Computed values

In5Ga2P2As5 [Cm]; HSE06 hybrid DFT; calculated maximum gap around the Fermi energy 0.438 eV; calculated ε(lowest unoccupied) − ε(highest occupied) 0.438 eV
cubic Sc4C3 [I-43d], Nb incorporated on the Sc sublattice, sublattice concentration 1/16; HSE06 hybrid DFT; calculated maximum gap around the Fermi energy 0.597 eV; calculated ε(lowest unoccupied) − ε(highest occupied) 0.000 eV
orthorhombic GaF3 [Cmcm], neutral F vacancy (site 4 of 4), 24-atom simulation cell; DD-r2SCANH; calculated maximum gap around the Fermi energy 6.100 eV; calculated ε(lowest unoccupied) − ε(highest occupied) 4.397 eV; total spin magnetic moment of the cell 1 Bohr magnetons; largest on-site spin moment 0.389 Bohr magnetons [observed: undoped GaF3 (R-3c): band gap 9.8 eV]
SrCaI4 [P2/m], Br substituting for I (next to 1 Ca and 2 Sr), 1 in 16; DD-RSH-CAM; calculated maximum gap around the Fermi energy 5.859 eV; calculated ε(lowest unoccupied) − ε(highest occupied) 5.859 eV
InSbSe3, two-dimensional crystal; HISS; calculated maximum gap around the Fermi energy 1.417 eV; calculated ε(lowest unoccupied) − ε(highest occupied) 1.417 eV
monoclinic LaVO4; AM05; calculated maximum gap around the Fermi energy 3.704 eV; calculated ε(lowest unoccupied) − ε(highest occupied) 3.704 eV [observed: optical gap 3.4 eV (roughly, from a Tauc plot that assumes an indirect gap, at room temperature, by diffuse reflectance, on a polycrystal)]
hexagonal Ba7F12Cl2 [P-6], Te incorporated on the Cl sublattice (18-fold site), sublattice concentration 1/4; HSE06 hybrid DFT; calculated maximum gap around the Fermi energy 3.979 eV; calculated ε(lowest unoccupied) − ε(highest occupied) 1.190 eV; total spin magnetic moment of the cell 1 Bohr magnetons; largest on-site spin moment 0.750 Bohr magnetons
rhombohedral InGaZnO4 [R3m], Ge incorporated on the Zn sublattice, sublattice concentration 1/4; M06-SX; calculated maximum gap around the Fermi energy 1.901 eV; calculated ε(lowest unoccupied) − ε(highest occupied) 1.484 eV [observed: undoped InGaZnO4 (R-3m): band gap 3.5 eV (single crystal)]